We ran SOGGA on tetragonal Ni₂FeCo (I-4m2) and found that its density of states within about 0.2 eV of the Fermi level is 1.027 states/eV per atom, its mean Fermi velocity is 2.560 10⁵ m/s, its spin polarisation near the Fermi level is -65.71 % and its largest spin moment on one atom is 2.601 μB.
We ran OFR2 on rhombohedral Ba₂Pd₆GaAs (R-3m) (-0.5% uniaxial strain along [0001]) (remark: doubtful: the average over energy may be far from the value at the Fermi level itself, and can even change the other way) and found that its density of states within about 0.2 eV of the Fermi level is 0.319 states/eV per atom.
When orthorhombic ZrMoWN₃ (Imm2) (on the lattice of ZrMoCrN3) is calculated with PBEsol, the density of states within about 0.2 eV of the Fermi level is 0.476 states/eV per atom.
We ran vdW-DF2 on tetragonal Sc₂Ru₄GaIn (P4/mmm) and found that its density of states within about 0.2 eV of the Fermi level is 1.262 states/eV per atom.
When orthorhombic La₂AlSi (Amm2) (-3% biaxial strain in the (010) plane) is calculated with PBEsol, the density of states within about 0.2 eV of the Fermi level is 0.705 states/eV per atom, the energy relative to the unstrained cell is 15.51 meV/atom and the mean in-plane stress, positive in tension is -3.232 GPa.
When monoclinic Nb₂TaV₂Al (C2/m) (+4.5% shear strain between [001] and [010]) is calculated with AM05, the density of states within about 0.2 eV of the Fermi level is 0.980 states/eV per atom.
When cubic RuZn₇ (Fm-3m) (+2% uniaxial strain along [001]) is calculated with r2SCAN, the density of states within about 0.2 eV of the Fermi level is 0.468 states/eV per atom and the uniaxial stress, positive in tension is 2.067 GPa.
When Y4SnSbS2 (P2/m) (-2.4% biaxial strain in the (010) plane, other dimensions held) is calculated with optPBE-vdW, the density of states within about 0.2 eV of the Fermi level is 0.325 states/eV per atom.
When stannite-type copper manganese tin sulfide (+1% uniaxial strain along [001], other dimensions held) is calculated with LDA, the density of states within about 0.2 eV of the Fermi level is 0.175 states/eV per atom, the spin polarisation near the Fermi level is 27.86 % and the largest spin moment on one atom is 4.193 μB. In experiments on unstrained Cu2MnSnS4 (I-42m), the ordered moment is 4.28 μB (single crystal, for Mn, 2 K, single-crystal neutron diffraction).
When tetragonal Nb₂MoNi (P4/mmm) is calculated with LDA, the density of states within about 0.2 eV of the Fermi level is 0.940 states/eV per atom and the mean Fermi velocity is 3.279 10⁵ m/s.
We ran HSE06 on tetragonal SrHgIn₃ (I4mm) and found that its density of states within about 0.2 eV of the Fermi level is 0.239 states/eV per atom.
We ran vdW-DF-C09 on Y2CoPt3Si4 (P-4m2) and found that its density of states within about 0.2 eV of the Fermi level is 0.465 states/eV per atom, its spin polarisation near the Fermi level is 7.65 % and its largest spin moment on one atom is 0.689 μB.
We ran LDA on hcp elemental iron (P6₃/mmc) (+1.2% shear strain between [11-20] and [1-100]) and found that its density of states within about 0.2 eV of the Fermi level is 1.117 states/eV per atom, its mean Fermi velocity is 3.857 10⁵ m/s, its energy relative to the unstrained cell is 0.807 meV/atom and its shear stress is 2.406 GPa.
When monoclinic CoNi₅ (C2/m) (+2% biaxial strain in the (001) plane) is calculated with PBEsol, the density of states within about 0.2 eV of the Fermi level is 1.354 states/eV per atom, the spin polarisation near the Fermi level is -75.96 %, the largest spin moment on one atom is 1.743 μB, the energy relative to the unstrained cell is 11.34 meV/atom and the mean in-plane stress, positive in tension is 8.660 GPa.
We ran PBEsol on trigonal Fe₂Co (P-3m1) (+2.4% biaxial strain in the (0001) plane) and found that its density of states within about 0.2 eV of the Fermi level is 0.666 states/eV per atom, its mean Fermi velocity is 4.090 10⁵ m/s, its spin polarisation near the Fermi level is -47.29 %, its largest spin moment on one atom is 2.544 μB, its magnetocrystalline anisotropy (positive for an easy axis) is 0.053 meV/atom and its magnetocrystalline anisotropy per volume (positive for an easy axis) is 0.752 MJ/m³.
When HgSnSeTe (R3m) is calculated with HSE06, the density of states within about 0.2 eV of the Fermi level is 0.336 states/eV per atom and the mean Fermi velocity is 7.294 10⁵ m/s.